Computed values

Within SevenNet-l3i5 (machine-learned potential), MoPd4 in I4/m is found to have an average volume per atom of 15.2 Å³/atom. Li2Ca2BrCl5 in P1 was studied in MACE-MPA-0 (machine-learned potential), where its average volume per atom equals 25.3 Å³/atom. Within PET-OMat-S+D3(BJ) (machine-learned potential), Be2CdHgS4 in I-4 is found to have an average volume per atom of 18.7 Å³/atom. Experimentally, SiO2 (P3221) has a volume of 12.58 Å³/atom (298 K, diffraction). Within PBEsol, α-quartz SiO2 is found to have an average volume per atom of 12.8 Å³/atom.